DFT results

cubic FeCo2Si (No. 225), (001) biaxial strain, ε = +0.5%; DFT-PBEsol; mean Fermi velocity ⟨v_F⟩: 2.660 10⁵ m/s; maximum atom-resolved spin moment: 2.672 Bohr magnetons; strain energy per atom: 0.273 meV atom⁻¹; mean biaxial stress (tension positive): 1.052 GPa [experimental value: unstrained FeCo2Si (L2_1 full Heusler, Fm-3m): ordered moment 2.6 μB (for Fe, 300 K, XMCD at L2)]